First-principles data

| Formula | Symmetry | Case | Theory | Volume [Å^3/atom] | lab value |
|---|---|---|---|---|---|
| hafnium tin oxide (HfSnO4) | Cmmm | -1.5% isotropic strain within the (100) plane | BEEF-vdW | 12.5 | - |
| Y4N2Br5Cl | Cm | - | r²SCAN | 25.8 | - |
| calcium cadmium oxide (Ca3CdO4) | Pmmm | - | r²SCAN | 13.5 | - |
| half-Heusler CoMnTe | - | uniaxial strain ∥ [111]: +1.5% | r²SCAN | 16.7 | - |
| IrCo3GeSi3 | R3 | - | PBEsol | 11.6 | - |
| Ge3As4 | Fd-3m | - | PET-OMat-S (machine-learned potential) | 23.1 | - |
| KRbN2F | C2/m | - | r²SCAN | 19.9 | - |
| Zr2CuAs4 | P-4m2 | - | MACE-MPA-0 (machine-learned potential) | 18.4 | - |
| B3 BeTe | - | - | TM | 22.0 | - |
| intermetallic HfTi2Pt9 | P-3m1 | - | r2SCAN+SOC | 15.4 | - |
| calcium fluoride (CaF2) | Pnnm | - | PBEsol | 15.7 | CaF2 (Fm-3m): volume 13.58 Å³/atom (diffraction) |
| SrAg5 | F-43m | at 2 GPa | r2SCAN+D3(BJ)+SOC | 19.8 | SrAg5 (P6/mmm) at ambient pressure: volume 21.47 Å³/atom (diffraction) |